Simulation summary

1. K$_{2}$In$_{2}$Si$_{3}$GeO$_{12}$ (space group P1, no. 1): r²SCAN density 4.332 g/cm³, mean distance to the nearest neighbour 1.792 Å, lattice constant a 5.450 Å, lattice constant b 6.880 Å, lattice constant c 6.937 Å, mean distance from Ge to its 4 nearest neighbours 1.753 Å
2. Ti$_{4}$RhAu (space group P4/mmm, no. 123): r²SCAN density 8.433 g/cm³, mean distance to the nearest neighbour 2.743 Å, lattice constant a 3.041 Å, lattice constant c 10.46 Å, mean distance from the Au site to its 12 nearest neighbours 2.906 Å
3. Sc$_{2}$InAlN$_{4}$ (space group R3m, no. 160): r²SCAN density 5.470 g/cm³, mean distance to the nearest neighbour 2.193 Å, lattice constant a 3.140 Å, lattice constant c 30.69 Å, mean distance from the Al site to its 6 nearest neighbours 2.127 Å
4. YNbSe4 (space group I41/a): r²SCAN density 5.197 g/cm³, mean distance to the nearest neighbour 2.512 Å, lattice constant a 6.595 Å, lattice constant c 14.62 Å, mean distance from the Se site to its first shell of neighbours 2.422 Å
5. CrGa (space group P2$_{1}$3, no. 198): r²SCAN (remark: not the ground state; doubtful) density 7.649 g/cm³, mean distance to the nearest neighbour 2.398 Å, lattice constant a 4.728 Å, mean distance from the Cr site to its 13 nearest neighbours 2.706 Å
6. Nb$_{6}$IrPt (space group Pm-3, no. 200): r²SCAN density 11.44 g/cm³, mean distance to the nearest neighbour 2.642 Å, lattice constant a 5.157 Å, mean distance from Pt to its 12 nearest neighbours 2.886 Å, mean distance from Ir to its 12 nearest neighbours 2.879 Å
7. B$_{3}$N$_{2}$As (space group R32, no. 155): r²SCAN+rVV10 density 2.834 g/cm³, mean distance to the nearest neighbour 1.548 Å, lattice constant a 4.418 Å, lattice constant c 28.16 Å, mean distance from the As site to its 3 nearest neighbours 2.016 Å
8. Pt$_{3}$Cd$_{2}$ (space group P-3m1, no. 164): r²SCAN density 16.17 g/cm³, lattice constant a 2.894 Å, mean distance from the Cd site to its 12 nearest neighbours 2.864 Å
9. ZrRuIrAl (space group F-43m, no. 216): HSE06 density 11.15 g/cm³, mean distance to the nearest neighbour 2.710 Å, lattice constant a 6.259 Å, mean distance from the Zr site to its 8 nearest neighbours 2.710 Å
10. niobium(IV) oxide (space group R3m, no. 160): r²SCAN+D3(BJ) density 5.638 g/cm³, mean distance to the nearest neighbour 2.069 Å, lattice constant a 2.959 Å, lattice constant c 14.56 Å, mean distance from the O site to its 3 nearest neighbours 2.069 Å [experiment: NbO2 (tetragonal, I41/a): density = 5.9 g/cm³ (theoretical density)]
11. Ir$_{2}$PdGa (space group P4/mmm, no. 123): PBEsol density 16.49 g/cm³, mean distance to the nearest neighbour 2.638 Å, lattice constant a 4.377 Å, lattice constant c 2.946 Å, mean distance from the Pd site to its 8 nearest neighbours 2.638 Å
12. Sr2SeF2 (space group I4/mmm): r²SCAN density 4.709 g/cm³, mean distance to the nearest neighbour 2.636 Å, lattice constant a 3.987 Å, lattice constant c 12.96 Å, mean distance from the Sr site to its 4 nearest neighbours 2.459 Å
13. LaAgSe$_{2}$ (space group P2/m, no. 10): r²SCAN density 5.806 g/cm³, mean distance to the nearest neighbour 2.760 Å, lattice constant a 6.862 Å, lattice constant b 4.411 Å, lattice constant c 7.649 Å, β of the conventional cell 90.04 °
14. PdSn$_{4}$ (space group Ccce, no. 68): r²SCAN density 7.992 g/cm³, mean distance to the nearest neighbour 2.803 Å, lattice constant a 6.462 Å, lattice constant b 11.60 Å, lattice constant c 6.443 Å, mean distance from the Pd site to its 8 nearest neighbours 2.805 Å [experiment: a = 6.442, b = 11.445, c = 6.389 Å (on the paper's own axes)]
15. zinc orthogermanate (space group Cmmm, no. 65): HSE06 density 6.056 g/cm³, mean distance to the nearest neighbour 1.887 Å, lattice constant a 5.472 Å, lattice constant b 8.791 Å, lattice constant c 3.048 Å, mean distance from the Ge site to its 6 nearest neighbours 1.935 Å [experiment: Zn2GeO4 (hexagonal, R-3): density = 4.82 g/cm³]
16. Ba3SrN4Br2 (space group P1): r²SCAN density 4.943 g/cm³, mean distance to the nearest neighbour 2.181 Å, lattice constant a 4.298 Å, lattice constant b 7.169 Å, lattice constant c 8.239 Å, mean distance from the Br site to its 6 nearest neighbours 3.395 Å